First-principles data

* CoAu3 in Pm-3m: PBE (remark: not the ground state) magnetic moment per atom 0.43 Bohr magnetons per atom
* HfOSTi in P3m1, using the HfZrSO cell parameters: SevenNet-0 (machine-learned potential) (remark: without LO-TO splitting) top zone-centre optical mode 384 cm⁻¹
* Cr2Si6W in C222, -1% (001) biaxial strain: PBEsol atomic volume 12.1 Å³/atom
* Cd3SSeTe in P3m1: r2SCAN E_form -0.67 eV per atom
* tetragonal HfO2, -2% (001) biaxial strain: PBEsol lattice strain Δd/d0 of the (001) planes 0.956 %
* Cs2SnBr3I3 in Fmm2: PBE length of lattice vector a 11.60 Å, unit cell dimension b 11.72 Å, lattice constant c 11.77 Å, calculated density 4.170 g/cc, mean nearest-neighbor separation 3.067 Å, distance from iodine to the closest atom in its first coordination shell 2.888 Å
* MoReS2Se2 in P-6m2, +0.8% biaxial strain in the (0001) plane: LDA electronic DOS in a window of about ±0.2 eV centered on the Fermi energy 0.423 states/eV per atom
* Al3GaIn2N6 in P31m, +2.4% [0001] uniaxial strain: PBE length of lattice vector a 5.662 Å, lattice constant c 5.487 Å, calculated density 5.061 g/cc, mean nearest-neighbor separation 1.965 Å, distance from nitrogen to the closest atom in its first coordination shell 1.909 Å, largest N–ligand distance in the first coordination shell 2.215 Å
* Si3Sn in Fmm2: GFN1-xTB (tight binding) atomic volume 25.4 Å³/atom
* Hf3S6Se2Zr in Pm, (001) in-plane biaxial strain of +4.5%, no out-of-plane cell relaxation: optB86b-vdW reciprocal of the direction-averaged inverse hole effective mass 0.725 m₀
* Se2V in P-3m1: LDA (remark: doubtful) highest spin moment of any atom 0.000 Bohr magnetons
* In2SSe in P3m1, at p = 1.5 GPa: PBE+D3(BJ) lowest zone-centre optic mode frequency (negative when imaginary) 26.67 cm⁻¹
* ZnSiO3 in Ibam, +1.2% uniaxial strain along [001]: PET-OMat-S (machine-learned potential) strain-induced change in total energy 1.074 meV per atom, stress along the uniaxial loading direction (positive for tension) 2.037 GPa
* Y2O3 in R-3c: SevenNet-0 (machine-learned potential) atomic volume 15.0 Å³/atom; vs measured: Y2O3 (Ia-3): volume = 14.87 Å³/atom (diffraction)
* Mn2OTe in P-6m2: PBE atomic volume 16.5 Å³/atom
* VSnTe4 in P3m1: LDA magnetic moment per atom 0.24 Bohr magnetons per atom
* HfMoN2 in P-6m2: PBE electronic DOS in a window of about ±0.2 eV centered on the Fermi energy 0.634 states/eV per atom
* W3AlC2 in P63/mmc: PBEsol electronic DOS in a window of about ±0.4 eV centered on the Fermi energy 0.655 states/eV per atom, Hill-averaged shear modulus GH 108.5 GPa, E_Hill 285.0 GPa, C11 395.7 GPa, C12 171.0 GPa, C13 188.9 GPa
* MgCuO2 in P-6m2: PBE (remark: doubtful) magnetic moment per atom 0.10 Bohr magnetons per atom
* Ge3Se4Sn, free-standing 2D crystal, in-plane strain: +0.8%, biaxial: rSCAN (remark: doubtful: it relaxed to a cell whose proportions differ from the given one's by over 8%) EA 3.34 eV
* rhombohedral AlLaO3 in R-3c, -2% (0001) biaxial strain: LDA (VWN) computed direct band gap 3.766 eV; vs measured: unstrained AlLaO3 (perovskite, R-3c): band gap = 5.6 eV
* O2Zr in P42/nmc, +3% [001] uniaxial strain: rigid-ion Morse (force field) (remark: doubtful: this method may have relaxed the cell to another structure than the given one) strain-induced change in total energy 18.92 meV per atom, stress along the uniaxial loading direction (positive for tension) 18.14 GPa
* MnFe2Pd4Pt5 in Pmm2: r2SCAN electronic DOS in a window of about ±0.4 eV centered on the Fermi energy 0.658 states/eV per atom, spin polarization P close to the Fermi level -19.40 %, highest spin moment of any atom 4.015 Bohr magnetons
* NiSi4W in R-3m, at p = 2.5 GPa: PBEsol computed band gap Eg 0.00 eV